We ran r2SCAN on Sr2H3I (P-3m1) and found that its mass density is 4.25 g/cm3, its signed distance to the hull of all other phases (positive above) is 2 meV per atom and its E_coh per atom is 2.99 eV/atom. We ran r2SCAN on CsBr3 (R-3m) and found that its calculated direct gap Eg^dir is 2.53 eV. We ran r2SCAN on ZnTiWO6 (R3) and found that its formation energy from the elements is -2.4 eV/atom. We ran r2SCAN on tetragonal niobium arsenide (I4₁md) and found that its plasmonic figure of merit −ε′/ε″ at 633 nm is 0.00, its spectral reflectance at 633 nm is 51 % and its T_vis (daylight, 10 nm thick film) is 23 %. When hexagonal K₃Pd₄Ag₆Au₅ (P6/mmm) is calculated with r2SCAN, the mass density is 9.65 g/cm3, the signed distance to the hull of all other phases (positive above) is 82 meV per atom, the E_coh per atom is 3.09 eV/atom and the DOS at EF is 0.22 per eV per atom. We ran optB86b-vdW on joséite-B (Bi₄Te₂S) and found that its volume per atom is 32 A^3/atom. We ran r2SCAN on Bi2AlReO8 (Pm) and found that its static relative permittivity is 9. When orthorhombic TiPN₃ (Amm2) is calculated with r2SCAN, the formation energy from the elements is -1.0 eV/atom. When orthorhombic Ba₂Ge₃Te (Cmcm) is calculated with r2SCAN+rVV10, the mass density is 5.53 g/cm3, the signed distance to the hull of all other phases (positive above) is 71 meV per atom, the E_coh per atom is 4.15 eV/atom and the DOS at EF is 0.26 per eV per atom. We ran r2SCAN on K2TiS3 (Cmcm) and found that its mass density is 2.31 g/cm3, its signed distance to the hull of all other phases (positive above) is -33 meV per atom and its E_coh per atom is 4.14 eV/atom. When orthorhombic Li₄CaN₃H₃ (Imm2) is calculated with r2SCAN, the magnetization M is 0.0 μ_B/atom. When Mg2P2Se6 (R-3) is calculated with HSE06, the calculated direct gap Eg^dir is 3.03 eV. We ran optB86b-vdW on CuAuCl2 (C2/c) and found that its formation energy from the elements is -0.4 eV/atom. We ran r2SCAN+rVV10 on rhombohedral AcCrS₃ (R-3c) and found that its calculated E_gap is 0.8 eV. When monoclinic Rb₂BiSbTe₄ (P2/m) is calculated with r2SCAN+rVV10, the volume per atom is 38 A^3/atom. When trigonal ScRh₂B₂ (P3₁) is calculated with r2SCAN, the mass density is 7.70 g/cm3, the signed distance to the hull of all other phases (positive above) is 65 meV per atom, the E_coh per atom is 6.17 eV/atom and the DOS at EF is 0.51 per eV per atom. We ran r2SCAN+rVV10 on monoclinic RbCl₅ (Cm) and found that its lowest optical phonon frequency at Γ is 42 cm^-1 and its ω_max(Γ) with LO–TO splitting is 459 cm^-1. When cubic LiPb₃ (Pm-3m) is calculated with isotropic Eliashberg theory in r2SCAN, the isotropic Eliashberg Tc (r2SCAN) is 6.5 K. As measured, KAg3Se2 (C2/m) has an optical gap of 1.0 eV (roughly, an indirect gap, at an unstated temperature, by UV–vis spectroscopy). We ran HSE06 with spin-orbit coupling on KAg3Se2 (C2/m) and found that its calculated E_gap is 0.8 eV. We ran vdW-DF-cx on rhombohedral Sn₂TaS₂ (R-3m) and found that its volume per atom is 22 A^3/atom. We ran r2SCAN on YRu (Pm-3m) and found that its formation energy from the elements is -0.3 eV/atom. We ran r2SCAN+rVV10 with independent particles and G0W0's gap, where absorption reaches 1 per μm on orthorhombic Nb₂TeSI₂ (Imm2) (gap: G0W0, wavelength: 1064, thickness: 500) and found that its E(α = 1 μm⁻¹) is 0.73 eV. When tetragonal KThNbO₅ (P4/nmm) is calculated with r2SCAN, the magnetization M is 0.0 μ_B/atom. When trigonal Cr₂UO₆ (P-31m) is calculated with r2SCAN, the magnetization M is 0.0 μ_B/atom.